## scandium hafnium oxide (Sc₂Hf₅O₁₃) (P1, #1)
r²SCAN results
static relative permittivity: 22.4

## I₄La₄O₄Te₃ (P2, #3)
r2SCAN+rVV10 results
static relative permittivity: 9.9

## pyrolusite (manganese dioxide)
PBEsol+U results
static relative permittivity: 24.0
measured: static permittivity = 12.8 (pyrolusite, at 1 MHz)

## α-sodium aluminate
r²SCAN results
static relative permittivity: 7.9

## RaSrHf2O6 (Cmmm)
r²SCAN results
static relative permittivity: 39.7

## CaF₆Ge (Pna2₁, #33)
r²SCAN results
static relative permittivity: 5.4

## kyawthuite (bismuth antimonate) (C2/c, #15)
r2SCAN+rVV10 results
static relative permittivity: 20.5
measured: static permittivity = 20.1 (powder, dielectric measurement at 1 MHz)

## radium barium hafnium oxide (RaBaHf₂O₆) (Fm-3m, #225)
HSE results
static relative permittivity: 36.9